Simulation summary

Compound & Space group & System & Theory & Remark & Result & measured \\
\hline
orthorhombic CN₂Ti₃ & Immm, #71 & V_C× defect, 30-atom supercell & WC & - & density of states N(E) averaged over approximately EF ± 0.4 eV 0.348 states/eV per atom & - \\
orthorhombic PdS₂ & - & two-dimensional structure, 2-layer-thick film & rVV10 & - & cleaving energy 0.51 J m-2 & - \\
WMoS2Se2 & Cm & neutral W-on-Mo antisite (next to 5 S and 1 Se), 24-atom cell, from the pure elements & PET-OMat-S (machine-learned potential) & doubtful: it includes the strain energy of another functional's geometry & formation energy E_f 0.26 eV & - \\
tetragonal Al₃AuLa & I4mm, #107 & Zn_Al defect (4-fold site), substitution level 1/15 & DFT (PBEsol) & - & substitution energy E_sub 0.50 eV & - \\
trigonal BaSi₄Sr & P-3m1, #164 & In_Si defect (site 1 of 2), substitution level 1/16 & r2SCAN meta-GGA & - & substitution energy E_sub 0.24 eV & - \\
(11-20)-oriented rhombohedral MgPbSSe surface & R3m, #160 & t_film = 4.0 Å & DFT-LDA & doubtful: it includes the strain energy of another functional's geometry & surface energy γ 0.41 J m-2 & - \\
orthorhombic O₆Pb₂TiZr & Imm2, #44 & Zr_Ti× defect, vs. pure elements, 40 atoms/cell & DFT (PBE) & - & formation energy E_f -0.78 eV & - \\
HfTaS2Te2 & P2/m & sheet, 1 layer & PBE+D3(BJ) & - & cleaving energy 0.54 J m-2 & - \\
rhombohedral HgMg₂Te₅Zn₂ & R3m, #160 & - & PET-OMat-S (machine-learned potential) & - & bulk modulus B 36 GPa & - \\
rhombohedral CdSe₅Zn₄ & R3m, #160 & - & DFT (PBEsol) & - & unit-cell edge length a 4.041 angstrom; length of lattice vector c 49.84 angstrom & - \\
monoclinic AlAsGa₂InN₃ & Cm, #8 & - & r2SCAN meta-GGA & - & volumetric mass density 5.101 g cm⁻³; average nearest-neighbor distance 1.978 angstrom; unit-cell edge length a 13.69 angstrom; cell parameter along the b axis 3.413 angstrom; length of lattice vector c 6.103 angstrom; lattice angle β of the conventional cell 114.6 ° & - \\
rhombohedral Al₄GaN₅ & R3m, #160 & O_N defect (site 2 of 5), doped with 20% oxygen & DFT (PBE) & - & unit-cell edge length a 3.154 angstrom; length of lattice vector c 38.53 angstrom; average distance from the impurity site to the 4 nearest atoms 1.953 angstrom; relative change in mean atomic volume 1.753 % & - \\
tetragonal As₂Fe₂K & I4/mmm, #139 & Co_Fe defect, substitution level 1/10 & DFT (PBEsol) & - & density of states N(E) averaged over approximately EF ± 0.4 eV 0.757 states/eV per atom; spin polarization near the Fermi level -45.01 %; total spin magnetic moment of the cell 5.111 μB; maximum local spin moment 1.243 μB & - \\
Al6As5Sb & P3m1 & Ge substituting for As (site 2 of 5), 20% Ge & DFT (PBEsol) & - & theoretical occupied-unoccupied gap 0.000 eV & - \\
tetragonal AlNaSi & P4/nmm, #129 & V_Si× defect, biaxial ε∥ = +0.75% on (001), 24 atoms/cell & DFT (PBEsol) & - & density of states N(E) averaged over approximately EF ± 0.4 eV 0.207 states/eV per atom & - \\
orthorhombic Sn₄Sr & Cmcm, #63 & - & DFT (PBEsol) & - & unit-cell edge length a 4.736 angstrom; cell parameter along the b axis 17.00 angstrom; length of lattice vector c 6.917 angstrom; volumetric mass density 6.710 g cm⁻³; average nearest-neighbor distance 3.173 angstrom; average distance between Sr and its 13 nearest neighbours 3.478 angstrom & a = 4.618, b = 17.372, c = 7.06 Å (293 K, diffraction, on the paper's own axes) \\
(11-20)-oriented trigonal Mg₃SSeTe surface & P3m1, #156 & t_film = 4.3 Å & r2SCAN meta-GGA & - & ionisation energy 6.42 eV & - \\
wurtzite AlN & - & - & PBE0@PBE & - & theoretical largest energy gap near the Fermi level 6.187 eV; theoretical occupied-unoccupied gap 6.187 eV & band gap 6.2 eV (wurtzite, 298 K) \\
(100)-oriented tetragonal Ge₃LaRh surface & I4mm, #107 & t_film = 6.6 Å & r2SCAN meta-GGA & - & electron work function 3.97 eV & - \\
MgSiO3 & C2/m & (100) surface, 5.2 Å film & rigid-ion Morse (force field) & - & surface energy γ 1.17 J m-2 & - \\
(100)-oriented tetragonal NbO₄V surface & P-42₁m, #113 & t_film = 7.1 Å & DFT (PBE) & - & density of states N(E) averaged over approximately EF ± 0.2 eV 0.425 states/eV per atom; spin polarization near the Fermi level 84.96 %; maximum local spin moment 1.866 μB & - \\
HfTaSe4 & P2/m & - & PBE+D3(BJ) & - & average spacing between adjacent layers 6.076 angstrom & - \\
Ge₂HSn₂ & - & two-dimensional structure, H → Br in the outermost H layer & DFT (PBE) & doubtful & electron work function 5.79 eV & - \\
half-Heusler TiPtSn & F-43m & neutral Ti-on-Pt antisite, 24-atom cell, from the pure elements & MACE-MPA-0+D3(BJ) (machine-learned potential) & - & formation energy E_f 3.93 eV & - \\